Calculated properties

With PBEsol, we obtain for substitutional Sn on the Pt site (Sn_Pt) in MoPt2-type WPt₂ (1 in every 18 substituted) a DOS within ~0.4 eV of EF of 0.545 states/eV per atom.
With PET-OMat-S (machine-learned potential), we obtain for ordered Cd₀.₅Zn₀.₅S₀.₇₅Te₀.₂₅ (R3m, No. 160) a formation energy from the elements of -0.59 eV per atom.
Calculations on substitutional N on the O site (N_O) in LaYO₃ (P6/mmm, No. 191) (1 in every 18 substituted) with r2SCAN yield a theoretical largest energy gap near the Fermi level of 1.471 eV and a theoretical HOMO-LUMO gap of 1.471 eV.
Calculations on L11 PtCu (R3̄m, No. 166) with PBEsol yield a cell parameter a of 2.703 Å and a c-axis lattice parameter of 12.66 Å. Measurements on it find a = 2.7, c = 12.9 Å (L1_1 (rhombohedral, ordered)).
With LDA, we obtain for substitutional Fe on the Ni site (Fe_Ni) in Zr₂NiGe₂ (C2/m, No. 12) (1 in every 6 substituted) a DOS within ~0.4 eV of EF of 0.570 states/eV per atom.
With r²SCAN+SOC, we obtain for an isolated sheet of ordered PtS₀.₅Se₁.₅ a VBM depth below vacuum of 5.96 eV.
With HSE12s, we obtain for Rb₂LiTiCl₆ (101̄0) (P3̄m1, No. 164) (18.1 Å thick layer) a magnetic moment per atom of 0.10 μB per atom.
With r²SCAN+SOC, we obtain for TiNb2Ga2 (P4/mbm) (remark: doubtful: it includes the strain energy of another functional's geometry) a formation energy from the elements of -0.45 eV per atom.
Calculations on a neutral In-on-Ti antisite (In_Ti) (next to 2 Hf, 4 In and 6 Ti) in Hf₂Ti₄In₃ (C2/m, No. 12) (27-atom cell, μi = μi(pure element)) with PBEsol yield a defect formation enthalpy ΔHf of -0.17 eV.
With vdW-DF-cx, we obtain for the (11-20) surface of MgCN2 (P63/mmc) (8.1 Å film) (remark: doubtful: it includes the strain energy of another functional's geometry) a surface energy per unit area of 0.96 J/m^2.
With HISS, we obtain for CsClF (110) (I4/mmm, No. 139) (12.0 Å thick layer) a theoretical bandgap energy of 5.83 eV.
With HSE06, we obtain for a neutral Ag vacancy (V_Ag) (4-fold site) in Sr₂Ag₃GaAl₄ (P4̄m2, No. 115) (30-atom cell, μi = μi(pure element)) (remark: doubtful: it includes the strain energy of another functional's geometry) a defect formation enthalpy ΔHf of 0.87 eV.
With r2SCAN, we obtain for a neutral Pd-on-Hf antisite (Pd_Hf) in HfPdNiAl (P6₃mc, No. 186) (32-atom cell, μi = μi(pure element)) a defect formation enthalpy ΔHf of 1.97 eV.
Calculations on a neutral Zn vacancy in Hf2Fe2Zn (P4/mbm) (30-atom cell) with PBEsol yield a DOS within ~0.4 eV of EF of 0.988 states/eV per atom, a DOS spin polarization near EF of -2.35 %, a M_tot per cell of 1.102 μB and a maximum local spin moment of 0.191 μB.
Calculations on Cs₃K₂AuAs₂ (112̄0) (R3̄m, No. 166) (14.9 Å thick layer) with PBEsol yield a surface energy per unit area of 0.31 J/m^2.
Calculations on the (100) surface of Sr2MnO3Cl (P4/nmm) (5.8 Å film) with r2SCAN yield a magnetic moment per atom of 0.57 μB per atom.
Calculations on In substituting for Al in Rh2PtAl (I-4m2) (1 in 8) with PBEsol yield a DOS within ~0.4 eV of EF of 0.998 states/eV per atom.
Calculations on MoCo₃Si₃Ge (P1, No. 1) with r2SCAN yield an average distance from Ge to its 13 nearest neighbors of 2.653 Å.
Calculations on GaTe (R3̄m, No. 166) with r²SCAN+D3(BJ) yield a theoretical min. direct gap of 0.934 eV. In the lab, GaTe (P63/mmc) shows a smallest direct gap of 1.45 eV (film, optical transmission).
Calculations on Y₃Cu (110) (P4/mmm, No. 123) (12.2 Å thick layer) with MACE-MPA-0 (machine-learned potential) yield a surface energy per unit area of 0.84 J/m^2.
With HSE06, we obtain for the (101) surface of SrCo2Sb2 (I4/mmm) (12.0 Å film) (remark: doubtful: it includes the strain energy of another functional's geometry) a surface energy per unit area of 0.23 J/m^2.
Calculations on Ru₄FeIr₄ (101) (I4/mmm, No. 139) (6.8 Å thick layer) with r2SCAN yield a magnetic moment per atom of 0.42 μB per atom.
Calculations on Sc₄Rh₂CoPd (101̄0) (R3̄m, No. 166) (3.9 Å thick layer) with HISS yield a DOS within ~0.2 eV of EF of 0.437 states/eV per atom.
Calculations on ordered FrNa₀.₅Li₁.₅P (Pm, No. 6) with PBEsol (remark: doubtful) yield a hole effective mass mh* harmonically averaged over directions of 0.412 m_0.
Calculations on a neutral Te vacancy (Vac_Te) (site 4 of 4) in Mo₂VReTe₈ (Imm2, No. 44) (24-atom host supercell) with PBEsol yield a theoretical HOMO-LUMO gap of 0.000 eV.
Calculations on substitutional Ta on the Pd site (Ta_Pd) in NiAs-type PdTe (1 in every 16 substituted) with optB88-vdW (remark: doubtful: it includes the strain energy of another functional's geometry) yield a substitution energy of 0.79 eV.
With r²SCAN+rVV10, we obtain for Au₂Cu (001) (I4/mmm, No. 139) (17.2 Å thick layer) (remark: doubtful) a DOS within ~0.2 eV of EF of 0.252 states/eV per atom.
Calculations on substitutional Bi on the W site (Bi_W) in scheelite-type BaWO₄ (I4₁/a, No. 88) (1 in every 4 substituted) with r²SCAN+rVV10 yield a substitution energy of 9.31 eV.
With PBEsol, we obtain for a film, in (010) orientation, of Cr₂B (about 7 Å thick, with iron in place of the outermost chromium) a work function Φ of 4.39 eV.
With PBEsol, we obtain for VMn₂Co (Fm3̄m, No. 225) (remark: doubtful) a magnetic moment per atom of 1.08 μB per atom.
Calculations on a film, in (100) orientation, of YMnPdSi₂ (about 8 Å thick, with iron in place of the outermost manganese) with PBEsol (remark: doubtful) yield a mean distance to the closest neighbouring atom of 2.451 Å, a thickness between the outermost atoms of 6.229 Å and a nearest-neighbour distance from a substitution site to the rest of the slab of 2.257 Å.
With r2SCAN, we obtain for Sb substituting for Sn in Mg2CoSn (P63/mmc) (1 in 8) a substitution energy of -0.54 eV.